{"compound": "HgCdSTe", "space_group": "#156", "system": "ε_[11-20] = +1.5%, uniaxial", "method": "LDA", "min. optical phonon freq. at Γ (imag. as negative) [cm-1]": 19.62}
{"compound": "CeIr5", "space_group": "P6/mmm", "experimental value": "volume 17.43 Å³/atom (diffraction)", "method": "PBEsol", "V/N [Å³/atom]": 17.1}
{"compound": "α-trisilicon tetranitride", "space_group": "#159", "system": "ε_[1-100] = +1.5%, uniaxial", "method": "MACE-MPA-0+D3(BJ) (machine-learned potential)", "strain energy E_s [meV/atom]": 2.512, "uniaxial stress σ (positive in tension) [GPa]": 5.189}
{"compound": "RbLaF4", "space_group": "R-3m", "system": "-0.8% biaxial strain in the (0001) plane", "experimental value": "unstrained RbLaF4 (Pnma): volume 16.84 Å³/atom (295 K, diffraction)", "method": "MACE-MPA-0+D3(BJ) (machine-learned potential)", "V/N [Å³/atom]": 19.2}
{"compound": "alpha-lithium metagallate", "system": "uniaxial [0001] strain of -1.5%, laterally clamped", "method": "PET-OMat-S (machine-learned potential)", "min. optical phonon freq. at Γ (imag. as negative) [cm-1]": 199.2}
{"compound": "InNbO2S2", "space_group": "#4", "method": "PBEsol", "heat of formation [eV/atom]": -1.50}
{"compound": "B2 AgZn", "experimental value": "C11 101.9 GPa (ultrasonic pulse-echo data of Matsuo 1980), C44 54.8 GPa (ultrasonic pulse-echo data of Matsuo 1980)", "method": "MACE-MPA-0 (machine-learned potential)", "G_H [GPa]": 19.88, "aggregate Young's modulus Y (VRH) [GPa]": 55.44, "second-order elastic constant C11 [GPa]": 93.00, "second-order elastic constant C12 [GPa]": 84.51, "second-order elastic constant C44 [GPa]": 47.83, "Poisson's ratio (Voigt–Reuss–Hill average)": 0.394}
{"compound": "Pt", "space_group": "Fm-3m", "experimental value": "a = 3.92 Å (cubic), density 21.45 g/cm³ (native platinum)", "method": "LDA", "a-axis length [Å]": 3.894, "theoretical density [g/cc]": 21.95, "mean nearest-neighbour (NN) spacing [Å]": 2.753}
{"compound": "Zn3TlPAs2", "space_group": "#187", "system": "ε_biax = -1% in the (0001) plane", "method": "WC", "density of states within about 0.2 eV of the Fermi energy [states/eV per atom]": 0.396}
{"compound": "gamma-Ba4Ta2O9", "space_group": "#176", "system": "ε_biax = +1.2% in the (0001) plane", "method": "PBEsol", "ε_⊥ (normal to the (0001) plane) [%]": -1.308}
{"compound": "wurtzite aluminium antimonide", "system": "(10-10)-plane biaxial strain: -2.25%, cell clamped out of plane", "experimental value": "unstrained AlSb (F-43m): highest zone-centre phonon 319 cm⁻¹ (infrared reststrahlen reflectivity)", "method": "PBEsol", "remark": "without LO-TO splitting", "maximum zone-center phonon frequency (no LO-TO splitting) [cm-1]": 339}
{"compound": "SrCaSbI", "space_group": "#47", "method": "HSE06+D3(BJ)+SOC", "theoretical VBM–CBM gap [eV]": 0.00}